First-principles data

Within SevenNet-0 (machine-learned potential), Sr2TiNbS6 (P4/mmm) is found to have an elastic constant C44 of 14.81 GPa.
HfRuPtSi2 (No. 119) was studied in PET-OMat-S (machine-learned potential), where its elastic constant C44 equals 68.30 GPa, its Poisson's ratio (Hill average) equals 0.314, its longitudinal speed of sound in a polycrystal equals 5.239 km/s, its transverse speed of sound in a polycrystal equals 2.727 km/s and its elastic Debye temperature equals 363.1 K.
Within PET-OMAD-S (machine-learned potential), TaSiC2 (No. 156) is found to have an elastic constant C44 of 50.68 GPa, a Poisson's ratio (Hill average) of 0.316, a longitudinal speed of sound in a polycrystal of 6.379 km/s, a transverse speed of sound in a polycrystal of 3.309 km/s and an elastic Debye temperature of 479.2 K.
Within MACE-MPA-0 (machine-learned potential), Pb4Sn3Se7 (R-3m) is found to have an elastic constant C44 of 32.46 GPa, a Poisson's ratio (Hill average) of 0.299, a longitudinal speed of sound in a polycrystal of 3.205 km/s, a transverse speed of sound in a polycrystal of 1.716 km/s and an elastic Debye temperature of 185.5 K.
rock-salt cadmium telluride was studied in DFT (PBEsol), where its elastic constant C44 equals 15.20 GPa, its Poisson's ratio (Hill average) equals 0.335, its longitudinal speed of sound in a polycrystal equals 3.384 km/s, its transverse speed of sound in a polycrystal equals 1.684 km/s and its elastic Debye temperature equals 187.3 K. Measurements on CdTe (F-43m) find a Poisson's ratio of 0.4. Measurements on CdTe (zinc blende, F-43m) find a Debye temperature of 163 K (from elastic constants). Measurements on CdTe (zincblende, F-43m) find a longitudinal speed of sound of 3.4 km/s (300 K) and a transverse speed of sound of 1.7 km/s (300 K).
Within PET-OMat-S (machine-learned potential), Zr2Si3C5 (P3m1) is found to have an elastic constant C44 of 11.76 GPa and a Poisson's ratio (Hill average) of 0.361.
Within MACE-MPA-0 (machine-learned potential), LiAu2N (P4/mmm) is found to have an elastic constant C44 of 14.73 GPa, a Poisson's ratio (Hill average) of 0.346, a longitudinal speed of sound in a polycrystal of 3.095 km/s, a transverse speed of sound in a polycrystal of 1.500 km/s and an elastic Debye temperature of 191.3 K.
Within SevenNet-l3i5 (machine-learned potential), LiAuB2C2 (P-3m1) is found to have an elastic constant C44 of 4.28 GPa and a Poisson's ratio (Hill average) of 0.310.
Within PET-OMat-S (machine-learned potential), HfPb4Ge5 (No. 82) is found to have an elastic constant C44 of 14.43 GPa, a Poisson's ratio (Hill average) of 0.371, a longitudinal speed of sound in a polycrystal of 2.800 km/s, a transverse speed of sound in a polycrystal of 1.270 km/s and an elastic Debye temperature of 133.4 K.
Zr3Si3N8 (No. 146) was studied in PET-OMAD-S (machine-learned potential), where its elastic constant C44 equals 67.02 GPa, its Poisson's ratio (Hill average) equals 0.259, its longitudinal speed of sound in a polycrystal equals 6.321 km/s, its transverse speed of sound in a polycrystal equals 3.607 km/s and its elastic Debye temperature equals 526.1 K.
Within MACE-MPA-0 (machine-learned potential), SrPbNb2O6 (No. 123) is found to have an elastic constant C44 of 37.90 GPa, a Poisson's ratio (Hill average) of 0.351, a longitudinal speed of sound in a polycrystal of 5.972 km/s, a transverse speed of sound in a polycrystal of 2.863 km/s and an elastic Debye temperature of 400.1 K.
In5PAs4 (No. 160) was studied in PBE+D4 (remark: doubtful), where its elastic constant C44 equals 22.65 GPa, its Poisson's ratio (Hill average) equals 0.303, its Vickers hardness (empirical estimate) equals 3.835 GPa, its longitudinal speed of sound in a polycrystal equals 4.107 km/s, its transverse speed of sound in a polycrystal equals 2.182 km/s and its elastic Debye temperature equals 238.6 K.
Within PET-OMat-S (machine-learned potential), Cd3Ag2Cu7 (P-4m2) is found to have an elastic constant C44 of 45.19 GPa.
Within SevenNet-0 (machine-learned potential), Cd2SeTe (No. 166) is found to have an elastic constant C44 of 17.85 GPa, a Poisson's ratio (Hill average) of 0.356, a longitudinal speed of sound in a polycrystal of 3.363 km/s, a transverse speed of sound in a polycrystal of 1.592 km/s and an elastic Debye temperature of 179.2 K.
Ca2AuGaO4 (No. 123) was studied in MACE-MPA-0 (machine-learned potential), where its elastic constant C44 equals 9.25 GPa.
In5GaP6 (No. 115) was studied in PET-MAD-S 1.6+D3(BJ) (machine-learned potential), where its elastic constant C44 equals 44.93 GPa, its Poisson's ratio (Hill average) equals 0.292, its Vickers hardness (empirical estimate) equals 5.012 GPa, its longitudinal speed of sound in a polycrystal equals 4.901 km/s, its transverse speed of sound in a polycrystal equals 2.656 km/s and its elastic Debye temperature equals 304.2 K.
FePtCo6 (P4/mmm) was studied in EAM (force field), where its elastic constant C44 equals 99.40 GPa.
InGa3Al2P6 (P3m1) was studied in PET-OMAD-S (machine-learned potential), where its elastic constant C44 equals 33.40 GPa, its Poisson's ratio (Hill average) equals 0.281, its Vickers hardness (empirical estimate) equals 5.950 GPa, its longitudinal speed of sound in a polycrystal equals 5.908 km/s, its transverse speed of sound in a polycrystal equals 3.263 km/s and its elastic Debye temperature equals 391.9 K.
Ga2PAs (P-4m2) (on the lattice of In2PAs) was studied in DFT (PBEsol) (remark: doubtful), where its elastic constant C44 equals 34.78 GPa, its Poisson's ratio (Hill average) equals 0.002, its longitudinal speed of sound in a polycrystal equals 4.060 km/s, its transverse speed of sound in a polycrystal equals 2.868 km/s and its elastic Debye temperature equals 309.6 K.
Cd5HgTe6 (No. 156) was studied in MACE-MPA-0 (machine-learned potential), where its elastic constant C44 equals 10.05 GPa.
Au (Fm-3m) was studied in DFT (PBE), where its elastic constant C44 equals 26.42 GPa, its Poisson's ratio (Hill average) equals 0.437, its longitudinal speed of sound in a polycrystal equals 3.008 km/s, its transverse speed of sound in a polycrystal equals 1.007 km/s and its elastic Debye temperature equals 130.3 K. As measured, Au (Fm-3m) has a C44 of 42 GPa (fcc, 298 K), a Poisson's ratio of 0.42, a longitudinal speed of sound of 3.24 km/s (approximate), a transverse speed of sound of 1200 m/s (293 K, hard-drawn) and a Debye temperature of 165 K (compiled low-temperature limit).
ZrCo3P2 (No. 191) was studied in PET-OMat-S (machine-learned potential), where its elastic constant C44 equals 57.85 GPa, its Poisson's ratio (Hill average) equals 0.328, its longitudinal speed of sound in a polycrystal equals 6.415 km/s, its transverse speed of sound in a polycrystal equals 3.249 km/s and its elastic Debye temperature equals 467.4 K.
Within DFT (PBE), TiIr2Al (No. 123) (in the unit cell of TiCo2Al) is found to have an elastic constant C44 of 202.0 GPa.
Within DFT (PBE), NaCl-type lanthanum monosulfide is found to have an elastic constant C44 of 19.31 GPa, a Poisson's ratio (Hill average) of 0.307, a longitudinal speed of sound in a polycrystal of 4.873 km/s, a transverse speed of sound in a polycrystal of 2.572 km/s and an elastic Debye temperature of 290.5 K. Experimentally, LaS (Fm-3m) has a Debye temperature of 276 K (NaCl type, calorimetric, from specific heat at helium temperatures).